DFT results

SnCuPd₂ (P6̄m2) by r2SCAN (remark: doubtful: it includes the strain energy of another functional's geometry) => formation enthalpy -0.2 eV/atom
ordered TlCl₀.₇₅Br₀.₂₅ (Pmmm) by MACE-MPA-0 (machine-learned potential) => formation enthalpy -1.0 eV/atom
W4SeS7 (R3m), -1% biaxial strain in the (0001) plane by PBE+D3(BJ) => strain energy 3.273 meV atom⁻¹, average in-plane normal stress (+ tensile, − compressive) -3.007 GPa
cubic aluminum phosphide, ε_[001] = +3%, uniaxial by PBEsol => lowest zone-center optical phonon frequency (negative if imaginary) 427.1 1/cm, ⟨ε_∞⟩ 8.380, zero-frequency electronic refractive index (directional average) 2.895, refractive index difference n_e − n_o 0.038; vs measured: unstrained AlP (zinc-blende, F-43m): electronic permittivity 7.5; unstrained AlP (zincblende, F-43m): refractive index 3 (300 K)
NbTiPb₂O₆ (P4/mmm) by PBE => formation enthalpy -2.2 eV/atom
Zr₂HfBa₃O₉ (Cmmm) by PBE => longest O bond length in the first coordination shell 2.122 Å
B₂PN (P4̄m2), -2.4% equibiaxial strain in (001) by PBEsol (remark: doubtful: the gap is so narrow that the bands may be inverted) => effective mass of electrons 0.20 mₑ
ordered NiGe₀.₅Si₀.₅ (P2₁/m), ε_[010] = +1%, uniaxial by PBE => unit-cell edge length a 5.274 Å, cell parameter along the b axis 3.439 Å, unit cell dimension c 5.742 Å, volumetric mass density 6.954 g/cm^3, average nearest-neighbor distance ⟨d_NN⟩ 2.318 Å, distance from silicon to the closest atom in its first coordination shell 2.286 Å
fluorite-type scandium dihydride, +3% equibiaxial strain in (001), other strain components zero by r2SCAN => lowest zone-center optical phonon frequency (negative if imaginary) 911.7 1/cm
HfZr2TiS8 (I-42m) by HSE06 => calculated bandgap 1.5 eV
AlGaAsSb (P3m1), +1% equibiaxial strain in (0001) by PET-OMAD-S (machine-learned potential) (remark: without LO-TO splitting) => highest optical phonon frequency at Γ 311 1/cm
Nb₂Ti₂HfN₅ (R3m) by PBEsol => average volume per atom 10 Å³ per atom
SnRbCsI₆ (F4̄3m) by PBEsol => unit-cell edge length a 11.51 Å, volumetric mass density 4.785 g/cm^3, average nearest-neighbor distance ⟨d_NN⟩ 3.136 Å
Li2TaNbO6 (C2) by revPBE (remark: doubtful) => effective mass of electrons 4.69 mₑ
LaAsTe₃ (P2₁/m) by AM05 (remark: doubtful: it includes the strain energy of another functional's geometry) => formation enthalpy -0.7 eV/atom
NbHfCN (P4/mmm) by PBE => electronic density of states near the Fermi level (within about 0.2 eV) 0.358 states/eV per atom, ⟨v_F⟩ 8.076 10⁵ m/s
PbMgO₂ (P4mm) by r2SCAN+rVV10 (remark: doubtful) => harmonic mean of the directional hole effective masses 1.191 mₑ
zinc-blende ZnS (F-43m), -2% uniaxial strain along [111] by WC => strain energy 2.876 meV atom⁻¹, σ (uniaxial, tension positive) -2.397 GPa
SnPbK₂Br₆ (P4/mmm) by HSE06@PBE => calculated bandgap 1.6 eV
LiSbS₂ (R3̄m) by PBE (remark: without LO-TO splitting) => highest optical phonon frequency at Γ 285 1/cm
ZnSiCS (P3m1), using the CdSiCS cell parameters by PBEsol => average nearest-neighbor distance ⟨d_NN⟩ 2.128 Å, mean radius of the first coordination shell around the zinc site 2.185 Å
Al₅NP₂As₂ (R3m) by GFN1-xTB (tight binding) => average volume per atom 20 Å³ per atom
PbGeO₄ (Cmmm) by SevenNet-0+D3(BJ) (machine-learned potential) => average volume per atom 12 Å³ per atom
Ta (Im-3m) by PBE => electronic density of states near the Fermi level (within about 0.2 eV) 1.354 states/eV per atom, ⟨v_F⟩ 5.846 10⁵ m/s
rhodium by PBEsol => average nearest-neighbor distance ⟨d_NN⟩ 2.681 Å, unit-cell edge length a 3.792 Å, ⟨d_NN⟩ (Rh site, 12-fold coordination) 2.681 Å; vs measured: a = 3.804 Å (cF4)
fcc cadmium by PBEsol (remark: doubtful) => average volume per atom 21 Å³ per atom; vs measured: Cd (P63/mmc): volume 21.59 Å³/atom (diffraction)
palladium by PBEsol => bulk modulus 204 GPa; vs measured: bulk modulus 190.9 GPa (fcc)
gallium telluride, atomically thin sheet, biaxially strained in plane by +1% by PBE => calculated bandgap 1.5 eV
GaIn₂AlO₆ (P6̄m2) by MACE-MPA-0 (machine-learned potential) => G_Hill 77.39 GPa, E_VRH 201.2 GPa, elastic stiffness constant C11 255.0 GPa, elastic stiffness constant C12 135.4 GPa, elastic stiffness constant C13 114.9 GPa, elastic stiffness constant C33 269.1 GPa
Zn₃CdMg₂O₆ (P3m1) by rSCAN => harmonic mean of the directional hole effective masses 1.208 mₑ
Al₇P₄As₂Sb (Cm) by GFN1-xTB (tight binding) => bulk modulus 70 GPa
cobalt monogermanide (R3̄m), +1% equibiaxial strain in (112̄0), other strain components zero by rev-vdW-DF2 => total magnetic moment per atom 0.1 μ_B/atom